Formula; Space group; Case; Functional; Result; measured
2H-ZnSe; -; -; PBE0; calculated bandgap 2.84 eV; band gap = 2.8 eV (wurtzite, 0 K, direct)
hexagonal WS₂; No. 194; +2% biaxial strain in the (0001) plane; PBE+D3(BJ); "unit-cell edge length a 3.217 angstrom; cell length c 12.05 angstrom; crystal density 7.624 g cm⁻³; mean NN distance 2.421 angstrom; minimum first-shell coordination distance d_min of W 2.421 angstrom; longest W–X distance (X = first-shell neighbor) 2.421 angstrom"; "unstrained WS2 (C7, P63/mmc): density = 7.5 g/cm³; unstrained WS2 (hexagonal, P63/mmc): a = 3.155, c = 12.35 Å"
trigonal VSiC₂; No. 156; -; PET-OMat-S (machine-learned potential); lowest zone-center optical phonon frequency (negative if imaginary) 63.51 cm⁻¹; -
hexagonal ScCo₃B₂; No. 191; -1.5% biaxial strain in the (11-20) plane; PET-MAD-S 1.6 (machine-learned potential); cell volume per atom 9.8 A^3/atom; unstrained ScCo3B2 (P6/mmm): volume = 10.23 Å³/atom (diffraction)